{"formula": "Tl3TaS4", "sg": "I-43m", "xc": "rev-vdW-DF2", "lattice parameter a [Å]": 7.694, "lab value": "a = 7.67 Å (diffraction)"}
{"formula": "alpha-TeO2", "sg": "P41212, #92", "xc": "revTPSS", "lattice parameter a [Å]": 4.836, "c lattice constant [Å]": 7.577, "lab value": "a = 4.809, c = 7.61 Å (powder X-ray diffraction)"}
{"formula": "RbPSe6", "sg": "Pca21, #29", "xc": "revTPSS", "lattice parameter a [Å]": 12.024, "b lattice parameter [Å]": 6.989, "c lattice constant [Å]": 11.489, "lab value": "a = 11.776, b = 6.858, c = 11.46 Å (293 K, diffraction, on the paper's own axes)"}
{"formula": "Pb7Bi4Se13", "sg": "C2/m, #12", "xc": "PBE+D3", "lattice parameter a [Å]": 14.057, "b lattice parameter [Å]": 4.222, "c lattice constant [Å]": 23.520, "angle β between lattice vectors a and c [°]": 96.72, "lab value": "a = 13.991, b = 4.262, c = 23.432 Å (300 K, on the paper's own axes)"}
{"formula": "CdSc2S4", "sg": "Fd-3m", "xc": "HSE06", "lattice parameter a [Å]": 10.773, "lab value": "a = 10.733 Å (spinel)"}
{"formula": "cubic BaSnO3", "sg": "Pm-3m, #221", "xc": "r²SCAN", "lattice parameter a [Å]": 4.133, "lab value": "a = 4.101 Å (cubic perovskite, powder, X-ray diffraction)"}
{"formula": "CsCl-type ScAu", "xc": "optB86b-vdW", "lattice parameter a [Å]": 3.373, "lab value": "a = 3.369 Å (experimental lattice constant quoted from earlier work)"}
{"formula": "orthorhombic NdGaO3", "xc": "vdW-DF3-opt2", "lattice parameter a [Å]": 5.561, "b lattice parameter [Å]": 7.744, "c lattice constant [Å]": 5.438, "lab value": "a = 3.841 Å (perovskite, pseudocubic lattice parameter, on the paper's own axes)"}
{"formula": "wurtzite-derived Zn2PN3", "xc": "AM05", "lattice parameter a [Å]": 9.299, "b lattice parameter [Å]": 5.433, "c lattice constant [Å]": 4.938, "lab value": "a = 9.378, b = 5.477, c = 4.924 Å (powder X-ray diffraction, on the paper's own axes)"}
{"formula": "goslarite (ZnSO4·7H2O)", "xc": "revPBE+D3", "lattice parameter a [Å]": 6.712, "b lattice parameter [Å]": 11.867, "c lattice constant [Å]": 12.082}
{"formula": "C15 NbCo2", "xc": "r2SCAN+D3", "lattice parameter a [Å]": 6.745, "lab value": "a = 6.778 Å (293 K, X-ray powder diffraction with Si internal standard)"}
{"formula": "InBr", "sg": "Cmcm, #63", "xc": "BEEF-vdW", "lattice parameter a [Å]": 4.686, "b lattice parameter [Å]": 13.181, "c lattice constant [Å]": 4.808, "lab value": "a = 4.46, b = 12.39, c = 4.73 Å (diffraction, on the paper's own axes)"}
{"formula": "AuCu3-type YbIn3", "xc": "PBE", "lattice parameter a [Å]": 4.668, "lab value": "a = 4.616 Å (diffraction)"}
{"formula": "Cs2PdSe8", "sg": "I41/acd", "xc": "LAK", "lattice parameter a [Å]": 15.405, "c lattice constant [Å]": 13.231}
{"formula": "RbOs2O6 beta-pyrochlore", "xc": "MS2", "lattice parameter a [Å]": 10.113, "lab value": "a = 10.114 Å (β-pyrochlore)"}
{"formula": "CrSb2", "sg": "Pnnm", "xc": "r2SCAN+rVV10", "lattice parameter a [Å]": 6.056, "b lattice parameter [Å]": 6.917, "c lattice constant [Å]": 3.303, "lab value": "a = 6.027, b = 6.874, c = 3.272 Å (diffraction, on the paper's own axes)"}
{"formula": "L12 CrPt3", "xc": "PBE+D3", "lattice parameter a [Å]": 3.873, "lab value": "a = 3.874 Å (quoted Cr-Cr distance along the cube edge)"}
{"formula": "LBO (LiB3O5)", "sg": "Pna21, #33", "xc": "r2SCAN+rVV10", "lattice parameter a [Å]": 8.327, "b lattice parameter [Å]": 7.329, "c lattice constant [Å]": 5.168, "lab value": "a = 8.446, b = 7.375, c = 5.175 Å (223 K, diffraction, on the paper's own axes)"}
{"formula": "cubic Laves phase ZrZn2", "xc": "optB86b-vdW", "lattice parameter a [Å]": 7.335, "lab value": "a = 7.396 Å (MgCu2 (C15) type, at 35 at.% Zr)"}
{"formula": "TmPt2", "sg": "Fd-3m", "xc": "revPBE+D3", "lattice parameter a [Å]": 7.532, "lab value": "a = 7.556 Å (diffraction)"}
{"formula": "Yb2CdS4", "sg": "Fd-3m, #227", "xc": "PBEsol", "lattice parameter a [Å]": 11.015, "lab value": "a = 11.04 Å (spinel)"}
{"formula": "delafossite PdCrO2", "xc": "r2SCAN+U", "lattice parameter a [Å]": 2.929, "c lattice constant [Å]": 18.145, "lab value": "a = 2.923, c = 18.093 Å (delafossite, 300 K, hexagonal setting, synchrotron X-ray powder diffraction)"}
{"formula": "rock salt YS", "sg": "Fm-3m, #225", "xc": "HSE06", "lattice parameter a [Å]": 5.504, "lab value": "a = 5.466 Å"}
{"formula": "α-CsCl", "sg": "Pm-3m", "xc": "PBE", "lattice parameter a [Å]": 4.206, "lab value": "a = 4.11 Å (CsCl type, form stable below 445 C)"}
{"formula": "Cs3Nb2AsSe11", "sg": "Cc, #9", "xc": "r²SCAN", "lattice parameter a [Å]": 15.456, "b lattice parameter [Å]": 14.137, "c lattice constant [Å]": 10.353, "angle β between lattice vectors a and c [°]": 97.60}
{"formula": "δ-Y2S3", "xc": "PBE", "lattice parameter a [Å]": 10.209, "b lattice parameter [Å]": 4.038, "c lattice constant [Å]": 17.663, "angle β between lattice vectors a and c [°]": 98.61}
{"formula": "Ba2In2Se5", "sg": "Pbca, #61", "xc": "PBE0", "lattice parameter a [Å]": 12.384, "b lattice parameter [Å]": 13.801, "c lattice constant [Å]": 13.319, "lab value": "a = 12.225, b = 13.657, c = 13.182 Å (diffraction, on the paper's own axes)"}
{"formula": "CsInTe2", "sg": "C2/c", "xc": "SCAN", "lattice parameter a [Å]": 12.491, "b lattice parameter [Å]": 12.490, "c lattice constant [Å]": 18.284, "angle β between lattice vectors a and c [°]": 99.66}
{"formula": "Cd12Ge17B8O58", "sg": "P-4, #81", "xc": "vdW-DF3-opt2", "lattice parameter a [Å]": 15.015, "c lattice constant [Å]": 4.727, "lab value": "a = 14.928, c = 4.697 Å (293 K, diffraction)"}
{"formula": "filled skutterudite LaOs4Sb12", "xc": "optB86b-vdW", "lattice parameter a [Å]": 9.377, "lab value": "a = 9.303 Å (filled skutterudite)"}
{"formula": "CsCl-type ScRh", "xc": "r2SCAN0", "lattice parameter a [Å]": 3.197, "lab value": "a = 3.206 Å (experimental lattice constant quoted from earlier work)"}
{"formula": "SrAuSi3", "sg": "I4mm, #107", "xc": "HSEsol", "lattice parameter a [Å]": 4.373, "c lattice constant [Å]": 9.895, "lab value": "a = 4.409, c = 9.947 Å"}